With PET-OMat-S (machine-learned potential), we obtain for ordered InP0.5As0.5 (No. 115) (+2.25% [001] uniaxial strain) (remark: without LO-TO splitting) an ω_max(Γ) of 279 cm⁻¹.
With PBE+D3, we obtain for Ga3LuO6 (No. 8) a K0 of 141 GPa.
With PBE+D3(BJ), we obtain for BiSbTe3 (No. 12) a first-shell ⟨d⟩ at the Te site of 3.094 Å.
With r²SCAN, we obtain for CsRbCr2F10 (No. 4) a magnetic moment per atom of 0.29 Bohr magnetons per atom.
Calculations on TaNb3W4Mo4 (Cm) (+1.5% uniaxial strain along [100]) with SevenNet-0 (machine-learned potential) yield a V/N of 16.8 Å3/atom.
With PBE, we obtain for an atomically thin sheet of VHfS2Se2 (strained +0.5% along both in-plane axes) (remark: doubtful) a magnetic moment per atom of 0.18 Bohr magnetons per atom.
With PBEsol, we obtain for BiSbTe4 (No. 12) a V/N of 31.3 Å3/atom.
Calculations on manganese nickel nitride (No. 221) (+0.75% [001] uniaxial strain) with PBE yield an electronic density of states near the Fermi level (within about 0.2 eV) of 0.973 states/eV per atom, a spin polarisation in the vicinity of the Fermi level of -1.80 % and a maximum local spin moment of 2.299 μB.
With PBEsol, we obtain for In6Se7 (No. 11) (at p = 6 GPa) an electronic density of states near the Fermi level (within about 0.4 eV) of 0.146 states/eV per atom.
Calculations on InGaSSe (No. 164) with GW (G0W0 from PBE) yield a computed minimum direct band gap of 1.423 eV.
Calculations on In2GaAs3 (No. 186) (+1% (0001) biaxial strain, out-of-plane dimension fixed) with PBE yield a total energy per atom referenced to zero strain of 2.001 meV per atom and an average of the two in-plane principal stresses (tension taken as positive) of 1.188 GPa.
With HSE06, we obtain for an atomically thin sheet of MnFeP2Se6 (same cell size and shape as MnFeP2S6) a magnetic moment per atom of 0.50 Bohr magnetons per atom.
With PBEsol, we obtain for NiCu2Al2 (R3m) an electronic density of states near the Fermi level (within about 0.2 eV) of 0.469 states/eV per atom.
Calculations on fcc elemental silver with PBE yield a Poisson's ratio from the Hill-averaged bulk and shear moduli of 0.384, a longitudinal wave velocity of the polycrystalline aggregate of 3.684 km/s, a polycrystalline shear wave velocity of 1.601 km/s and a ΘD (elastic) of 206.4 K. Measurements on it find a Poisson's ratio of 0.38 (298 K), a longitudinal speed of sound of 3640 m/s, a transverse speed of sound of 1610 m/s, or 1.61 km/s (298 K) and a Debye temperature of 227 K (from the heat capacity).
Calculations on Cd3Al2SnO8 (No. 8) with r2SCAN+D3(BJ) (remark: doubtful) yield a harmonic mean of the directional hole effective masses of 4.218 m₀.
With PBE+U, we obtain for VNb2O7 (Cm) a maximum local spin moment of 1.090 μB.
Calculations on CrVCN (No. 8) with revTPSS (remark: not the ground state; doubtful: it includes the strain energy of another functional's geometry) yield an E_form of -0.47 eV/atom.
Calculations on W3TlO9 (No. 183) ((10-10) biaxial strain, ε = -3.6%) with PBE yield an electronic density of states near the Fermi level (within about 0.4 eV) of 0.141 states/eV per atom and an average of the two in-plane principal stresses (tension taken as positive) of -19.31 GPa.
With PBEsol, we obtain for TiCoNiSi6 (No. 156) (-1% [1-100] uniaxial strain) an average transverse strain of 0.341 %.
With PBE, we obtain for MoHg6 (Fm-3m) (remark: doubtful) an electronic density of states near the Fermi level (within about 0.2 eV) of 0.370 states/eV per atom.
With BLYP, we obtain for CoPd3 (Pm-3m) a V/N of 15.3 Å3/atom.
Calculations on Cd5ZnSSe5 (No. 8) (-1.2% [010] uniaxial strain) with HSE06@PBE yield a computed Eg of 1.42 eV.
Calculations on HfZr2GeO8 (Amm2) with PBE yield a V/N of 11.3 Å3/atom.
Calculations on ZrTi4Nb3N8 (R3m) (at 5 GPa) with PET-OMAD-S (machine-learned potential) yield a V/N of 9.9 Å3/atom.